Calculated properties

Na2La2Ti3O10 (I4/mmm), at 8 GPa / WC / mean electron mass 0.55 electron masses
hexagonal tungsten carbide, same cell size and shape as WN / PBE / mean distance to the nearest neighbour 2.205 Å / mean distance from the C site to its 6 nearest neighbours 2.205 Å
YScInN3 (Cmmm) / rSCAN (remark: doubtful: it includes the strain energy of another functional's geometry) / energy of formation -1.33 eV per atom
NaBrF2 (R-3m) / PBEsol (remark: doubtful) / hole mass (harmonic mean over directions) 2.676 m_e
chromium diselenide (CrSe2) (Pa-3) / r²SCAN+rVV10 / volume 18.9 Å³ per atom
Sr2PbTiO6 (I4/m) / LAK / calculated band gap 2.32 eV
Ag5FBr4 (I4/mmm) / PET-MAD-S 1.6 (machine-learned potential) / volume 23.8 Å³ per atom
bismuth pentafluoride (BiF5) (I4/m) / LDA (remark: doubtful: it relaxed to a cell whose proportions differ from the given one's by over 8%) / bulk modulus 39 GPa
demicheleite-(Br) (bismuth sulfobromide), biaxial ε_∥ = +2%, (010) plane / PBE+D3(BJ) / volume 27.6 Å³ per atom [measured: unstrained BiSBr (Pnma): volume = 26.00 Å³/atom (diffraction)]
PbSiGe6 (Amm2) / PBEsol+D3 (remark: doubtful: the k-mesh, or the interpolation on it, may be too coarse) / density of states within about 0.2 eV of the Fermi level 0.066 states/eV per atom
VSn3S8 (P2/m), uniaxial ε_[010] = -2.4%, ε_⊥ = 0 / PBEsol / net moment 0.06 μB per atom
WAs2O7 (P21/c), biaxial ε_∥ = +2.4%, (010) plane / LDA / volume 13.9 Å³ per atom
Mg4CBr4 (I4/mmm), under an applied pressure of 1.5 GPa / r2SCAN / lattice constant a 4.722 Å / lattice constant c 15.65 Å / density 4.081 g/cm³ / mean distance to the nearest neighbour 2.555 Å / shortest distance from Br to its first shell of neighbours 2.853 Å / longest distance from Br to its first shell of neighbours 2.875 Å
Si3CGe2 (P3m1), biaxial ε_∥ = +3%, (0001) plane / PBEsol / volume 18.3 Å³ per atom
InGa2NAs2 (P3m1) / WC (remark: doubtful: it includes the strain energy of another functional's geometry) / energy of formation -0.05 eV per atom
CdMnPI (Cm), +2% biaxial strain in the (001) plane, other dimensions held / optB86b-vdW / density of states within about 0.4 eV of the Fermi level 0.407 states/eV per atom / largest spin moment on one atom 3.335 μB
PtPdNi2Si4 (Pm), -1.2% biaxial strain in the (010) plane / RPBE / density of states within about 0.2 eV of the Fermi level 0.336 states/eV per atom / energy relative to the unstrained cell 2.124 meV/atom / mean in-plane stress, positive in tension -1.784 GPa
vanadium(III) oxychloride (VOCl) (Pmmn) / r²SCAN+rVV10 / volume 16.3 Å³ per atom [measured: volume = 16.44 Å³/atom (diffraction)]
H (Cmmm), +0.75% shear strain between [010] and [100] / rSCAN / mean electron mass 0.78 electron masses
SnBiSbTe4 (R3m) / HSE06 / calculated band gap 0.57 eV
Sc3Y2N5 (I4/mmm) / PET-OMat-S+D3(BJ) (machine-learned potential) (remark: without LO-TO splitting) / top optical phonon 642 cm⁻¹
stannite-type copper cadmium tin sulfide / PBEsol+D3 / energy of formation -0.50 eV per atom
Fe3Sn (Fm-3m) / rSCAN / density of states within about 0.2 eV of the Fermi level 0.930 states/eV per atom / mean Fermi velocity 3.092 10⁵ m/s / spin polarisation near the Fermi level -65.04 % / largest spin moment on one atom 2.797 μB [measured: Fe3Sn (D0_19, P63/mmc): ordered moment = 2.27 μB (for Fe, 77 K)]
TaNbV2O10 (P4), ε_[001] = +1.6%, uniaxial / PBEsol / volume 13.3 Å³ per atom